orthorhombic BiMg4SbAs2O12 (Amm2, No. 38) | MACE-MPA-0 (machine-learned potential) | atomic volume 13.6 Å³ per atom
Cs2K2Mg4SbAs3 (I4mm), +0.75% biaxial strain in the (001) plane | PBEsol | frequency of the lowest Γ-point optical mode (negative values denote imaginary frequencies) 50.83 cm^-1
orthorhombic Al3W3Nb2TaTi3 (Imm2, No. 44), +2% equibiaxial strain in (001), other strain components zero | HISS+SOC | E_strain 17.07 meV atom⁻¹ | average in-plane stress (tensile positive) 8.081 GPa
MgZn3S2Te2 (C2), -1.6% uniaxial strain along [100] | HSE06 | longest Te bond length in the first coordination shell 2.760 Å | avg. transverse strain ε_T 0.539 %
rock-salt ZrN (Fm-3m), -1.5% biaxial strain in the (111) plane | PBEsol | near-Fermi-level density of states (DOS, window half-width ≈ 0.2 eV) 0.317 states/eV per atom | average band velocity magnitude at E_F 10.28 10⁵ m/s | direction-averaged Drude plasma frequency 8.837 eV | bare in-plane plasma frequency ω_p,ab 8.859 eV | free-carrier plasma energy in the c direction 8.791 eV | orientation-averaged ρλ product 6.759 10⁻¹⁶ Ω m² [expt.: ZrN (Fm-3m): plasma energy 8.07 eV (film, 295 K, Drude-Lorentz fit to published optical spectra), plasma energy 8.07 eV (at room temperature, by spectroscopic ellipsometry, on an epitaxial film), plasma energy 8.08 eV (film, Drude-Lorentz fit to a published dielectric function)]
monoclinic ZrHf2Te3H6 (Cm, No. 8) | LDA (remark: doubtful: it includes the strain energy of another functional's geometry) | enthalpy of formation -0.72 eV per atom
MoNi3 (Pm-3n) | r²SCAN | crystal density 9.612 g/cm^3 | nearest-neighbor distance averaged over all atoms 2.340 Å | a 4.547 Å | shortest distance between molybdenum and a neighbouring atom 2.542 Å
Au3Ag (Pmm2), at 3 GPa | r²SCAN | atomic volume 17.1 Å³ per atom